Computed values

1. orthorhombic Ta$_2$NiS$_5$ (Cmcm, #63): r2SCAN+rVV10 volume 19.7 Å³/atom
2. monoclinic Na$_2$CdGe$_2$Se$_6$ (Cc, #9), on the r2SCAN+rVV10 structure: r2SCAN+rVV10 with independent particles and HSE06's gap, where absorption reaches 1 per μm calculated E$_g$,opt 2.59 eV
3. rock-salt MgO, on the r2SCAN structure: G0W0@r2SCAN calculated E$_g$ 8.13 eV; vs experiment: band gap = 7.5 eV (cubic)
4. orthorhombic SrMgSnSe$_4$ (Fdd2, #43): r2SCAN cohesive energy E$_{coh}$ 3.70 eV per atom
5. rutile CrO$_2$ (P4$_2$/mnm, #136): vdW-DF2 net magnetic moment μ 0.67 μ_B/atom; vs experiment: saturation moment per atom = 0.677 μB (extrapolated to 0 K)
6. palmierite-type Ba$_3$V$_2$O$_8$: PBE+D3 top Γ-point phonon frequency ν$_{max}$ with the long-range dipole-dipole (LO-TO) correction 911 cm⁻¹
7. CeRhIn5 (P4/mmm): BLYP net magnetic moment μ 0.16 μ_B/atom
8. D022 VNi$_3$: PBE formation energy -0.25 eV per atom
9. calcite-type FeBO$_3$, on the r2SCAN+U structure: B3LYP calculated smallest direct gap 3.57 eV
10. hcp Tm (P6$_3$/mmc, #194): PBE single-crystal elastic constant C33 91.3 GPa, single-crystal elastic constant C44 29.9 GPa, single-crystal elastic constant C66 29.8 GPa; vs experiment: C33 = 81.5 GPa (ultrasonic velocities at room temperature), C44 = 28.2 GPa (ultrasonic velocities at room temperature)
11. monoclinic K$_4$Ge(P$_2$S$_6$)$_2$ (C2/c, #15): PBE unit-cell edge length a 12.724 Å, length of lattice vector b 8.159 Å, cell parameter along the c axis 23.764 Å, β 101.35 °
12. LuIr2 (Fd-3m): LAK unit-cell edge length a 7.524 Å; vs experiment: a = 7.453 Å (diffraction)
13. A15 V$_3$Sn: LDA unit-cell edge length a 4.852 Å; vs experiment: a = 4.94 Å (powder)
14. rhombohedral SbI$_3$: LAK unit-cell edge length a 7.697 Å, cell parameter along the c axis 22.121 Å; vs experiment: a = 7.5, c = 20.93 Å (DO5)
15. Zn2PN3 (Cmc21), on the r2SCAN structure: HLE17 calculated E$_g$ 3.31 eV; vs experiment: optical gap = 3.7 eV (at an unstated temperature, by diffuse reflectance spectroscopy, on a powder)
16. cubic Laves phase LuAl2 (Fd-3m): LAK unit-cell edge length a 7.739 Å; vs experiment: a = 7.742 Å (Cu2Mg type)
17. spinel CoCr$_2$O$_4$: BEEF-vdW net magnetic moment μ 0.43 μ_B/atom; vs experiment: saturation moment per atom = 0.01143 μB (normal cubic spinel, single crystal, magnetometry)
18. η-AuSn$_4$ (Ccce, #68): r2SCAN0 formation energy 0.09 eV per atom; vs experiment: AuSn4 (η, Aea2): formation enthalpy = -38.7 kJ/mol (273 K)
19. defect chalcopyrite HgGa$_2$S$_4$: revPBE+D3 unit-cell edge length a 5.481 Å, cell parameter along the c axis 10.199 Å; vs experiment: a = 5.507, c = 10.23 Å (defect chalcopyrite, 298 K)
20. Fe2TiO4 (Imma): vdW-DF3-opt2 net magnetic moment μ 0.03 μ_B/atom; vs experiment: Fe2TiO4 (spinel, Fd-3m): saturation moment per atom = 0.0514 μB
21. beta-GaS: r2SCAN+rVV10 longitudinal sound velocity 4.13 km s⁻¹, transverse sound velocity v$_t$ 2.41 km s⁻¹, Debye characteristic temperature 259 K; vs experiment: Debye temperature = 215 K (hexagonal)
22. hexagonal CsMnBr$_3$ (P6$_3$/mmc, #194): PBEsol unit-cell edge length a 7.540 Å, cell parameter along the c axis 6.310 Å; vs experiment: a = 7.609 Å (CsNiCl3 type)
23. orthorhombic Li$_2$SiO$_3$ (Cmc2$_1$, #36): PBE calculated smallest direct gap 5.45 eV
24. spinel MnFe$_2$O$_4$: r2SCANh calculated smallest direct gap 1.11 eV